| Compound | Space group | Case | experiment | Theory | Remark | Result |
|---|---|---|---|---|---|---|
| monoclinic Be2Ba2P3 | No. 12 | - | - | r2SCAN+rVV10 | - | ΔHf -0.89 eV per atom |
| NbRhP | Pnma | - | - | r2SCAN+rVV10 | - | V/N 14.1 Å³ per atom |
| monoclinic W2Sr3O9 | No. 15 | - | - | py-sc-fermi, on r2SCAN's energies with HSE06's band edges | or more | base-10 logarithm of the donor concentration in solid solution (atoms/cm³) 20.9 |
| rhombohedral lithium nitrate (LiNO3) | No. 167 | - | density 2.38 g/cm³ (298 K) | HSE | - | calculated smallest valence-to-conduction band separation at the same k-point 5.67 eV; volumetric mass density 2.36 g/cm^3; energy relative to the most stable decomposition products -219 meV per atom |
| triclinic CdHg3Mg8S12 | No. 1 | - | - | r2SCANh | - | calculated VBM–CBM gap 2.92 eV |
| tetragonal Bi2Ca2Sr2O | No. 139 | - | - | r²SCAN | - | volumetric mass density 5.69 g/cm^3; energy relative to the most stable decomposition products -54 meV per atom; energy of cohesion 3.94 eV per atom |
| orthorhombic ordered CdSe0.25S0.75 | No. 31 | interstitial H (H_i) | - | r2SCAN, against HSE06's band edges | - | donor transition level below the conduction band minimum 0.10 eV; ionization energy of the deepest defect level, measured from the nearer band edge 0.10 eV; acceptor transition level relative to the valence band maximum 1.90 eV; formation energy of interstitial H⁺ with the Fermi level at the valence band maximum 0.24 eV |
| cubic CuPd6Co | No. 225 | - | - | r²SCAN | - | shear modulus of elasticity 53 GPa; Young's modulus E 144 GPa |
| cubic ordered Cd0.75Zn0.25Se | No. 215 | - | - | DD-r2SCANH with spin-orbit coupling | - | calculated VBM–CBM gap 1.91 eV |
| monoclinic Hg2MgTe3 | No. 9 | neutral Hg-site vacancy (V_Hg) | - | r2SCAN+rVV10 | - | ΔM_tot per vacancy 0.00 μ_B |
| rhombohedral Y6TeO12 | No. 148 | - | - | r²SCAN | - | E_form of the lowest-energy stoichiometric antisite pair 3.03 eV |
| La3PtSn | Pnma | - | - | r2SCAN+rVV10 | - | bulk modulus B0 58 GPa |
| tetragonal Co4Fe (310) surface | No. 87 | - | - | r²SCAN | - | electron work function 4.82 eV |
| rhombohedral Cu6Ge | No. 166 | - | - | r²SCAN | - | ΔE_H2O* (r2SCAN) -0.35 eV; ΔE_NH3* (r2SCAN) -0.67 eV; r2SCAN adsorption energy difference (H2O minus NH3) 0.322 eV |
| orthorhombic strontium bromoiodide (SrIBr) | No. 62 | (100) surface | - | r2SCAN+rVV10 | - | E_surf 0.37 J m⁻² |
| tetragonal Pb2IBrF2 | No. 99 | - | - | optB86b-vdW | - | magnetic moment per atom 0.00 μ_B/atom |
| HgCd4S5 | I-4 | - | - | the study of doping limits (r2SCAN+rVV10, against HSE06's band edges) | - | p-type pinning energy relative to the VBM 0.19 eV; E_CBM − E_pin for n-type doping -0.43 eV |
| tetragonal V2ZrN | No. 129 | - | - | r²SCAN | - | magnetic moment per atom 0.00 μ_B/atom |
| monoclinic Ti4ZrN6 | No. 12 | - | - | GGA-PBEsol | - | shear modulus of elasticity 165 GPa; Young's modulus E 402 GPa |
| tetragonal Mo2VO6 | No. 136 | - | - | HSE | - | calculated VBM–CBM gap 0.79 eV |
| rhombohedral PbSb2Te4 | No. 166 | - | - | HSE | - | ΔHf -0.21 eV per atom |
| tetragonal Cu2Ni5Sb | No. 139 | - | - | r²SCAN | - | shear modulus of elasticity 72 GPa; Young's modulus E 192 GPa |
| wurtzite zinc monoselenide | No. 186 | - | volume 22.39 Å³/atom (diffraction) | r²SCAN | - | V/N 22.8 Å³ per atom |
| cubic Rh3Sm (111) surface | No. 221 | slab: large | - | r²SCAN | - | ΔE_H2O* (r2SCAN) -0.85 eV; ΔE_NH3* (r2SCAN) -0.91 eV; r2SCAN adsorption energy difference (H2O minus NH3) 0.061 eV |
| orthorhombic Co2Hf5Te2 | No. 63 | - | - | r2SCAN+rVV10 | - | V/N 19.9 Å³ per atom |
| monoclinic GaNdSi2O7 | No. 14 | - | - | r2SCAN+rVV10 | - | shear modulus of elasticity 78 GPa; Young's modulus E 203 GPa |
| cubic In6PtGe2O9 | No. 225 | - | - | evGW0 | - | calculated VBM–CBM gap 2.96 eV |
| tetragonal AlNdSrO4 | No. 107 | - | - | HSE | 4f levels left out | calculated smallest valence-to-conduction band separation at the same k-point 5.01 eV |
| η2-AlCu (201) surface | - | - | - | GGA-PBEsol | - | electron work function 4.34 eV |
| pyrochlore V2Lu2O7 | - | - | - | r2SCANh | - | V/N 11.0 Å³ per atom |
| cubic ordered Ge0.125Si0.875 | No. 215 | - | - | G₀W₀@r2SCAN | - | calculated direct–fundamental quasiparticle gap difference (G₀W₀, electron–hole interaction neglected) 0.00 eV |
| orthorhombic ZnCd2S3 | No. 36 | - | - | evGW0 from r2SCAN | - | smallest direct gap from eigenvalue self-consistent GW0 2.92 eV |